Y7Pt2Se2 (Imm2)
functional: r2SCAN+rVV10
volume: 25.3 Å³ per atom

Y3Sc2Al3O12 (Ia-3d)
functional: r2SCAN
energy of formation: -3.71 eV per atom

Zn2SiTe4 (I-42m)
functional: HSE06
volume: 30.9 Å³ per atom

MnGa2S4 (I-4), temperature: 300
functional: Boltzmann equation in the hybrid HSE06
remark: without scattering by spins
mean lattice thermal conductivity at 300 K by the Boltzmann equation in HSE06: 11.80 W/(m K)
lattice thermal conductivity in its worst direction at 300 K by the Boltzmann equation in HSE06: 10.30 W/(m K)
ratio of the best direction's lattice thermal conductivity to the worst's at 300 K by the Boltzmann equation in HSE06: 1.44

Hf2Te (P63/mmc)
functional: Meep, on r2SCAN
wire-grid extinction ratio at 365 nm: 37.7 dB
wire-grid transmittance at 365 nm: 64 %

Ti3MoB4 (Pm), (101) face
functional: r2SCAN
surface energy: 3.33 J/m²

AuGeTe (P213)
functional: r2SCAN
root-mean-square Fermi velocity: 5.11 10⁵ m/s
plasma frequency along a: 3.56 eV
plasma frequency along b: 3.56 eV
plasma frequency along c: 3.56 eV

MgScAlO4 (P2/m)
functional: r2SCAN
shear modulus: 88 GPa
Young's modulus: 226 GPa

MgPtGa4 (Cmcm)
functional: the bands' velocities (r2SCAN, with PBEsol's spin-orbit correction)
plasma energy in r2SCAN, with any correction for spin-orbit coupling: 5.15 eV

RbLaCdTe3 (Cmcm)
functional: r2SCAN+rVV10, harmonic
lowest optical phonon at Γ (negative if imaginary) by r2SCAN: 21 cm⁻¹
highest phonon at Γ without the LO shift by r2SCAN: 161 cm⁻¹
lowest phonon among the waves that double the cell (negative if imaginary) by r2SCAN: 1 cm⁻¹
most imaginary phonon (negative, or 0 if there is none) by r2SCAN: 0 cm⁻¹
top of the phonon spectrum by r2SCAN: 168 cm⁻¹
mean phonon frequency by r2SCAN: 89 cm⁻¹

EuIr2Si2 (I4/mmm)
functional: r2SCAN
volume: 17.1 Å³ per atom
expt.: volume 16.78 Å³/atom (diffraction)

ordered Mg0.8Zn0.2Se (R3m)
functional: r2SCAN with the gap of HSE06, with independent particles
film's extinction coefficient k at 633 nm: 0.00
film's refractive index n at 633 nm: 2.23